DFT results

formula	symmetry	lab value	functional	remark	net magnetization [Bohr magnetons per atom]
Yb2Al3Sn3	Cmmm, #65	-	DFT-r2SCAN	-	0.00
IrZnGa	Fdd2, #43	-	DFT-PBEsol	-	0.00
ordered CuSe0.5S1.5	P21/m, #11	-	r2SCAN+rVV10	-	0.00
RbIO3	R3m	-	r2SCAN+rVV10	-	0.00
Tl2CoVCl6	Fm-3m, #225	-	r2SCAN+U	-	0.60
Sr3CoO5	P-3, #147	-	r2SCAN+U	-	0.00
Sr3Ga2P4	Pnnm, #58	-	DFT-r2SCAN	-	0.00
Na7Bi3O10	P-1, #2	-	DFT-r2SCAN	-	0.00
Ba2HfMoO6	P4/mmm	-	DFT-HSE06	-	0.00
CuPN2	I-42d	-	r2SCAN+rVV10	-	0.00
Ca2LaAl3Si3	P-62m, #189	-	DFT-r2SCAN	-	0.00
CsCeCuS3	Cmcm, #63	-	r2SCAN+rVV10	-	0.00
Cs2CaMgF6	Fm-3m, #225	-	DFT-HSE06	-	0.00
Gd4Rh7Pb6	Im-3m	-	DFT-r2SCAN	-	1.70
Na3Nb2O4	R-3m, #166	-	DFT-r2SCAN	-	0.00
FeCrV2O8	Pmma, #51	-	r2SCAN+U	-	0.00
La4N2Te3	Pnnm, #58	-	DFT-HSE06	-	0.00
Ca5Mn2O7	P-1, #2	-	r2SCAN+U	-	0.00
Hf2Ti3SiAs2	Cmcm, #63	-	DFT-r2SCAN	the magnetic order is undecided	0.05
CsPd6S3	Cmmm	-	DFT-r2SCAN	-	0.00
Cs2RbCrO4	P21, #4	-	DFT-r2SCAN	the magnetic order is undecided	0.12
YMg3	Pm-3m, #221	-	DFT-r2SCAN	-	0.00
RbGaF4	Pmmn	-	DFT-r2SCAN	-	0.00
Lu4PdGa12	Im-3m, #229	-	DFT-r2SCAN	-	0.00
Ti2VB6	R-3m	-	DFT-r2SCAN	-	0.00
InVI3	R3c, #161	-	r2SCAN+U+rVV10	-	0.00
CsSr2Br5	I4/mcm, #140	-	r2SCAN+rVV10	-	0.00
ilmenite nickel titanium trioxide	R-3, #148	saturation moment per atom 0.446 μB (in a saturating field, 1.5 K, pulsed-field magnetisation)	DFT-r2SCAN	-	0.00
Fe2PtGa	F-43m, #216	-	DFT-r2SCAN	-	1.39
CuPt11O16	I-42m, #121	-	DFT-r2SCAN	the magnetic order is undecided	0.01
K8Ni2Se2Cl7	I4/mmm, #139	-	DFT-r2SCAN	the magnetic order is undecided	0.12
LiGdO2	Cmc21, #36	-	DFT-r2SCAN	-	0.00